* rock-salt BaSe (Fm-3m): rSCAN calculated smallest direct gap 2.558 eV; vs experiment: smallest direct gap = 3.66 eV (NaCl structure, 2 K, at X)
* SnSi7 (P-4m2): PBE0@PBE calculated smallest direct gap 1.437 eV
* half-Heusler lithium zinc nitride, +3% biaxial strain in the (111) plane: PBE0@PBE (remark: doubtful: a single step from semilocal orbitals may not be sound here) calculated smallest direct gap 2.110 eV; vs experiment: unstrained LiZnN (F-43m): band gap = 1.91 eV (at an unstated temperature)
* GaAlO3 (R3m): GW (G0W0 from PBE) calculated smallest direct gap 3.858 eV; vs experiment: GaAlO3 (alloy, R-3c): band gap = 6.45 eV (film, XPS energy-loss onset)
* wolframite InTaO4 (P2/c): HSEsol calculated smallest direct gap 5.403 eV
* HgZn2Se2Te (P3m1): PBE+D3(BJ) (remark: doubtful: the gap is so narrow that the bands may be crossed or inverted) calculated smallest direct gap 0.047 eV
* ScAlN2 (P3m1): HSE06 calculated smallest direct gap 4.408 eV
* Ga2AlN3 (P3m1): HSE06+D3(BJ) calculated smallest direct gap 3.656 eV; vs experiment: Ga2AlN3 (alloy, P63mc): band gap = 4.09 eV (film, photoluminescence peak)
* BeZnS2 (P63mc): revTPSS calculated smallest direct gap 3.429 eV
* zinc-blende beryllium monosulfide, +1.5% uniaxial strain along [111]: GW (G0W0 from PBE) calculated smallest direct gap 7.027 eV
* magnesium monoxide (Fm-3m), -1% biaxial strain in the (001) plane: GW (G0W0 from PBE) calculated smallest direct gap 7.296 eV; vs experiment: unstrained MgO (rock-salt, Fm-3m): band gap = 8.0 eV (approximate value)
* SrAlSiH (P3m1), -0.75% biaxial strain in the (0001) plane: PBEsol calculated smallest direct gap 1.342 eV
* rock-salt muriate of potash: PBEsol calculated smallest direct gap 5.090 eV; vs experiment: band gap = 8.4 eV (rocksalt)
* fluorite calcium difluoride: PBE0@PBE calculated smallest direct gap 10.60 eV; vs experiment: smallest direct gap = 11.7 eV (fluorite, single crystal, Γ15-Γ1 interband transition, above exciton peak, reflection spectra)
* sodium azide (R-3m), at 6 GPa: HSE06@PBE calculated smallest direct gap 5.551 eV
* fluorite CdF2 (Fm-3m), at 6 GPa: PBE0@PBE calculated smallest direct gap 6.562 eV; vs experiment: CdF2 (Fm-3m) at ambient pressure: smallest direct gap = 8.7 eV